{"formula": "Al1 C2 Ta1", "sg": "P3m1, no. 156", "xc": "PET-OMat-S (machine-learned potential)", "elastic tensor component C44 [GPa]": 85.27}
{"formula": "As1 F1 Sr2", "sg": "P4/mmm, no. 123", "xc": "DFT-LDA", "remark": "doubtful", "elastic tensor component C44 [GPa]": 21.54, "Poisson's ratio (Voigt–Reuss–Hill average)": 0.235, "isotropic aggregate V_P [km/s]": 4.665, "shear sound speed (polycrystalline) [km/s]": 2.746, "Debye temperature from elastic constants [K]": 311.1}
{"formula": "ScTaO₄ (scandium orthotantalate)", "sg": "I4̄m2, no. 119", "xc": "SevenNet-l3i5 (machine-learned potential)", "elastic tensor component C44 [GPa]": 31.27}
{"formula": "Sn5Si9", "sg": "R3m", "xc": "PET-OMAD-S (machine-learned potential)", "elastic tensor component C44 [GPa]": 28.42}
{"formula": "As5 Ga6 Sb1", "sg": "P3m1, no. 156", "xc": "GFN1-xTB (tight binding)", "elastic tensor component C44 [GPa]": 21.77, "Poisson's ratio (Voigt–Reuss–Hill average)": 0.334, "theoretical Vickers hardness (H_v, empirical model) [GPa]": 3.174, "isotropic aggregate V_P [km/s]": 4.072, "shear sound speed (polycrystalline) [km/s]": 2.034, "Debye temperature from elastic constants [K]": 232.6}
{"formula": "Co3 Ge1 Si2 Ti3", "sg": "P6̄2m, no. 189", "xc": "MACE-MPA-0 (machine-learned potential)", "elastic tensor component C44 [GPa]": 115.8, "Poisson's ratio (Voigt–Reuss–Hill average)": 0.316, "isotropic aggregate V_P [km/s]": 6.738, "shear sound speed (polycrystalline) [km/s]": 3.494, "Debye temperature from elastic constants [K]": 491.7}
{"formula": "RbMg2BO3F2", "sg": "R32", "xc": "SevenNet-l3i5 (machine-learned potential)", "elastic tensor component C44 [GPa]": 9.36, "Poisson's ratio (Voigt–Reuss–Hill average)": 0.242, "isotropic aggregate V_P [km/s]": 4.515, "shear sound speed (polycrystalline) [km/s]": 2.633, "Debye temperature from elastic constants [K]": 331.3}
{"formula": "ZnSe (zinc monoselenide)", "sg": "P6₃mc, no. 186", "case": "same cell size and shape as ZnS", "measured": "unstrained ZnSe (F-43m): Poisson's ratio 0.298 (isotropic average of measured elastic constants), longitudinal speed of sound 4.58 km/s, transverse speed of sound 2.46 km/s, Debye temperature 278.5 K (from elastic constants, ultrasonic elastic constants at low temperature)", "xc": "MACE-MPA-0+D3(BJ) (machine-learned potential)", "elastic tensor component C44 [GPa]": 12.03, "Poisson's ratio (Voigt–Reuss–Hill average)": 0.444, "isotropic aggregate V_P [km/s]": 4.777, "shear sound speed (polycrystalline) [km/s]": 1.511, "Debye temperature from elastic constants [K]": 190.2}
{"formula": "W (wolfram)", "sg": "Im3̄m, no. 229", "measured": "C44 160.7 GPa (single crystal, 298 K), Poisson's ratio 0.27 (polycrystal, 298 K), longitudinal speed of sound 5220 m/s (298 K, annealed), transverse speed of sound 2890 m/s (298 K, annealed), Debye temperature 400 K (calorimetric, low-temperature limit)", "xc": "PW91", "elastic tensor component C44 [GPa]": 137.2, "Poisson's ratio (Voigt–Reuss–Hill average)": 0.295, "isotropic aggregate V_P [km/s]": 5.121, "shear sound speed (polycrystalline) [km/s]": 2.759, "Debye temperature from elastic constants [K]": 362.1}
{"formula": "FeRuCo6Si8", "sg": "R3", "xc": "SevenNet-l3i5 (machine-learned potential)", "elastic tensor component C44 [GPa]": 66.96, "Poisson's ratio (Voigt–Reuss–Hill average)": 0.339, "isotropic aggregate V_P [km/s]": 6.610, "shear sound speed (polycrystalline) [km/s]": 3.264, "Debye temperature from elastic constants [K]": 487.2}
{"formula": "Al4 Co1 Ir2 Rh1", "sg": "P4/mmm, no. 123", "xc": "SevenNet-l3i5 (machine-learned potential)", "elastic tensor component C44 [GPa]": 100.3}
{"formula": "Mg2 Pt1", "sg": "Fm3̄m, no. 225", "xc": "GGA-PBEsol", "elastic tensor component C44 [GPa]": 23.37, "Poisson's ratio (Voigt–Reuss–Hill average)": 0.340, "isotropic aggregate V_P [km/s]": 4.034, "shear sound speed (polycrystalline) [km/s]": 1.987, "Debye temperature from elastic constants [K]": 244.6}